{"compound": "C13Si3", "space_group": "P3m1", "method": "MACE-MPA-0 (machine-learned potential)", "remark": "without LO-TO splitting", "highest zone-center phonon frequency [cm⁻¹]": 1179}
{"compound": "rock-salt LaSb", "system": "(001) in-plane biaxial strain of +0.5%", "experiment": "unstrained LaSb (Fm-3m): volume = 34.17 Å³/atom (diffraction)", "method": "r2SCAN meta-GGA", "volume [Å³ per atom]": 36}
{"compound": "ordered PbS0.5Se0.5", "system": "sheet, biaxial in-plane strain ε = +1.5%", "method": "DFT (PBEsol)", "remark": "doubtful", "ionization potential [eV]": 4.6}
{"compound": "cubic TiTaIr4", "space_group": "F-43m", "method": "MACE-MPA-0 (machine-learned potential)", "remark": "without LO-TO splitting", "highest zone-center phonon frequency [cm⁻¹]": 293}